{"formula": "In6PAs3Sb2", "sg": "P3m1", "xc": "PET-MAD-S 1.6 (machine-learned potential)", "single-crystal elastic constant C44 [GPa]": 20.55, "Hill-averaged Poisson ratio": 0.304, "Vickers hardness HV from an empirical formula [GPa]": 3.514, "aggregate compressional wave velocity VP [km s⁻¹]": 3.884, "transverse sound velocity vt of the polycrystalline aggregate [km s⁻¹]": 2.061, "Debye temperature derived from elastic moduli [K]": 220.7}
{"formula": "Na3SbO3", "sg": "I-43m", "xc": "DFT (PBEsol)", "volume [Å³/atom]": 15}
{"formula": "MgZnO2", "sg": "P3m1", "case": "uniaxial [0001] strain of +0.8%", "xc": "rigid-ion Morse (force field)", "volume [Å³/atom]": 12}
{"formula": "Si2N2O", "sg": "Cmc21", "case": "biaxial ε∥ = -3%, (001) plane", "xc": "DFT (PBEsol)", "distance from O to its farthest first-shell neighbor [Å]": 1.624, "relative change in the (001) interplanar spacing [%]": 0.470}
{"formula": "NiCuAl2", "sg": "P4/mmm", "case": "biaxial ε∥ = +2.4%, (001) plane", "xc": "DFT (PBEsol)", "lowest zone-center optical phonon frequency (negative if imaginary) [cm-1]": 150.1}
{"formula": "MnP-type PtSi", "xc": "DFT (PBE)", "electronic density of states near the Fermi level (within about 0.2 eV) [states/eV per atom]": 0.225}
{"formula": "In2BAs3", "sg": "P3m1", "case": "biaxial ε∥ = +1%, (0001) plane", "xc": "PET-OMAD-S (machine-learned potential)", "volume [Å³/atom]": 24}
{"formula": "InB4N5", "sg": "R3m", "xc": "WC", "electronic density of states near the Fermi level (within about 0.2 eV) [states/eV per atom]": 0.198}
{"formula": "In5AlN6", "sg": "Cm", "case": "uniaxial [100] strain of +1.5%", "xc": "DFT (PBEsol)", "lattice parameter along the a axis [Å]": 12.93, "lattice parameter b [Å]": 3.443, "c-axis length [Å]": 8.172, "crystal density [g cm⁻³]": 6.471, "avg. NN distance rNN [Å]": 2.067, "distance from nitrogen to the closest atom in its first coordination shell [Å]": 1.898}
{"formula": "HfO2", "sg": "P42/nmc", "case": "biaxial ε∥ = -2.4%, (100) plane", "xc": "DFT (PBEsol)", "remark": "doubtful", "direction-averaged hole mass mh (harmonic mean) [mₑ]": 1.374}
{"formula": "Sn3SiGe4", "sg": "R3", "case": "+2% biaxial strain in the (0001) plane, other dimensions held", "xc": "GFN1-xTB (tight binding)", "E_strained − E_unstrained [meV atom⁻¹]": 5.207, "direction-averaged in-plane stress σip (positive for tension) [GPa]": 1.719}
{"formula": "ZrTa2Ge3", "sg": "P-3m1", "xc": "DFT (PBEsol)", "electronic density of states near the Fermi level (within about 0.2 eV) [states/eV per atom]": 0.535}
{"formula": "WC-type NbN", "sg": "P-6m2", "xc": "PW91", "volume [Å³/atom]": 11, "experiment": "volume 10.44 Å³/atom (diffraction)"}
{"formula": "cubic perovskite CsPbF3", "xc": "PET-OMAD-S (machine-learned potential)", "volume [Å³/atom]": 22, "experiment": "volume 21.77 Å³/atom (diffraction)"}
{"formula": "CoNi4Si10", "sg": "I4/m", "case": "biaxial ε∥ = +2%, (001) plane", "xc": "DFT-LDA", "electronic density of states near the Fermi level (within about 0.4 eV) [states/eV per atom]": 0.240}
{"formula": "WSeS", "sg": "P-3m1", "case": "uniaxially strained by +2.4% along [1-100], zero transverse strain", "xc": "GFN1-xTB (tight binding)", "computed Eg [eV]": 1.0, "experiment": "WSeS (P3m1): optical gap 1.84 eV (film, 1 layer, photoluminescence band centre)"}
{"formula": "ScNbSn4", "sg": "F222", "case": "+1% biaxial strain in the (010) plane", "xc": "DFT (PBEsol)", "electronic density of states near the Fermi level (within about 0.2 eV) [states/eV per atom]": 0.432, "E_strained − E_unstrained [meV atom⁻¹]": 3.125, "direction-averaged in-plane stress σip (positive for tension) [GPa]": 2.526}
{"formula": "InGaAsSb", "sg": "R3m", "case": "-1.5% biaxial strain in the (0001) plane", "xc": "PBE+D3(BJ)", "volume [Å³/atom]": 29}
{"formula": "MgTi2O4", "sg": "Fd-3m", "xc": "r2SCAN meta-GGA", "lattice parameter along the a axis [Å]": 8.491, "crystal density [g cm⁻³]": 3.994, "avg. NN distance rNN [Å]": 1.984, "distance from titanium to the closest atom in its first coordination shell [Å]": 2.058, "distance from Ti to its farthest first-shell neighbor [Å]": 2.058, "experiment": "a = 8.496 Å (cubic spinel, 275 K, neutron powder diffraction), density 4.05 g/cm³ (spinel, pycnometry)"}
{"formula": "Sn3SiO8", "sg": "Immm", "case": "+0.75% biaxial strain in the (001) plane", "xc": "DFT (PBEsol)", "conduction-band effective mass [mₑ]": 0.21}
{"formula": "ScInN2", "sg": "P4/mmm", "xc": "r2SCAN meta-GGA", "compression modulus [GPa]": 198}
{"formula": "NbCuBr2F", "sg": "P2/m", "xc": "r2SCAN meta-GGA", "E_form [eV atom⁻¹]": -0.9}
{"formula": "zinc-blende CdSe", "xc": "HSE06@PBE", "computed Eg [eV]": 1.3, "experiment": "band gap 1.7 eV (zincblende, 300 K)"}
{"formula": "ScTaO4", "sg": "P-4m2", "case": "at p = 7.5 GPa", "xc": "DFT (PBEsol)", "volume [Å³/atom]": 10}